When CsLi₂Br₃ in P-4m2, No. 115 is calculated with AM05 (remark: doubtful), the hole mass (harmonic mean over directions) is 1.832 m_e. We ran optPBE-vdW on Pd12CoSn3 in P4/mmm and found that its density of states within about 0.4 eV of the Fermi level is 0.714 states/eV per atom, its spin polarisation near the Fermi level is -21.74 % and its largest spin moment on one atom is 2.089 μB. We ran DFT-r2SCAN on orthorhombic CsPbBr₃ in Pnma, No. 62 and found that its volume is 38.5 Å³ per atom. Experiment gives CsPbBr3 (Pnma) a volume of 39.83 Å³/atom (diffraction). When Ca₂ScIn₉ in I4/mmm, No. 139 (on the lattice of Ca2LaIn9) is calculated with DFT-PBEsol, the mean distance to the nearest neighbour is 3.249 Å and the mean distance from the Sc site to its 12 nearest neighbours is 3.267 Å. When WPd in P4/nmm, No. 129 is calculated with PET-MAD-S 1.6 (machine-learned potential) (remark: without LO-TO splitting), the highest zone-center phonon is 186 cm⁻¹. When ZnTe in R-3m, No. 166 is calculated with DFT (LDA), the elastic constant C13 is 13.96 GPa, the elastic constant C33 is 41.20 GPa, the elastic constant C44 is 11.33 GPa and the Poisson's ratio (Hill average) is 0.271. As measured, ZnTe (F-43m) has a Poisson's ratio of 0.31. When LaLu₂TaO₇ in Cmcm, No. 63 (+1.5% biaxial strain in the (001) plane) is calculated with DFT-r2SCAN, the calculated band gap is 3.96 eV. We ran PET-OMAD-S (machine-learned potential) on V3Pb in Cmcm and found that its lowest optical phonon at the zone centre (negative if imaginary) is 81.42 cm⁻¹. We ran MEAM (force field) on Mn3Ni in Pm-3n and found that its shear modulus (Hill average) is 63.88 GPa, its Young's modulus (Hill average) is 167.1 GPa, its elastic constant C11 is 257.1 GPa, its elastic constant C12 is 89.04 GPa, its elastic constant C44 is 53.12 GPa and its Poisson's ratio (Hill average) is 0.308. When chalcopyrite AgGaS₂ in I-42d, No. 122 is calculated with SCAN+rVV10, the calculated smallest direct gap is 1.427 eV. In experiments on AgGaS2 (I-42d), the band gap is 2.58 eV. We ran DFT-HSE06 on Cu₆Ga in R-3m, No. 166 and found that its density of states within about 0.2 eV of the Fermi level is 0.245 states/eV per atom. We ran PET-OMat-S (machine-learned potential) on Nd2Cu2Cd in Immm and found that its lowest optical phonon at the zone centre (negative if imaginary) is 80.58 cm⁻¹. We ran EAM (force field) on PtCo₄Ni₃ in Pmm2, No. 25 (+1% biaxial strain in the (010) plane) and found that its energy relative to the unstrained cell is 1.009 meV/atom and its mean in-plane stress, positive in tension is 1.375 GPa. We ran PET-OMat-S (machine-learned potential) on La2YAg in I4/mmm and found that its shear modulus (Hill average) is 20.11 GPa, its Young's modulus (Hill average) is 50.46 GPa, its elastic constant C11 is 60.30 GPa, its elastic constant C12 is 23.08 GPa, its elastic constant C13 is 25.00 GPa and its elastic constant C33 is 44.51 GPa. When Al₈N₄AsP₃ in Cm, No. 8 (+2.25% uniaxial strain along [010]) is calculated with r²SCAN+rVV10, the calculated band gap is 0.51 eV. We ran SevenNet-0 (machine-learned potential) on Sr3Al2O6 in I4/mmm (-2.4% biaxial strain in the (100) plane) and found that its volume is 12.9 Å³ per atom. When W₂IrPtNi₂ in P4mm, No. 99 is calculated with HLE17 (remark: doubtful), the density of states within about 0.2 eV of the Fermi level is 0.919 states/eV per atom. When Na₂ZnSiSe₄ in I-4, No. 82 (at 2 GPa) is calculated with DFT-HSE06, the volume is 24.2 Å³ per atom. When C2N2Te in Cmce is calculated with HSE06+D3, the lattice constant a is 9.108 Å, the lattice constant b is 7.231 Å, the lattice constant c is 13.89 Å, the density is 2.609 g/cm³, the mean distance to the nearest neighbour is 1.341 Å and the shortest distance from Te to its first shell of neighbours is 2.084 Å. We ran HSE06+D3 on C₅FeO₅ in C2/c, No. 15 and found that its volume is 15.9 Å³ per atom. Measurements on C5FeO5 (C2/c) find a volume of 16.01 Å³/atom (diffraction). We ran DFT-PBEsol on Hf₄CoNi₃Ge₄ in I-42m, No. 121 and found that its volume is 15.0 Å³ per atom. We ran PET-OMat-S (machine-learned potential) on Zn3TlFeO6 in R3m (remark: without LO-TO splitting) and found that its highest zone-center phonon is 558 cm⁻¹. When Ti₂Pt₃S₃Se₇ in P3m1, No. 156 (+1.8% shear strain between [11-20] and [1-100]) is calculated with rev-vdW-DF2, the calculated band gap is 0.00 eV. When C₂H₇N₃S₂ in P-1, No. 2 is calculated with r²SCAN+rVV10, the volume is 9.6 Å³ per atom.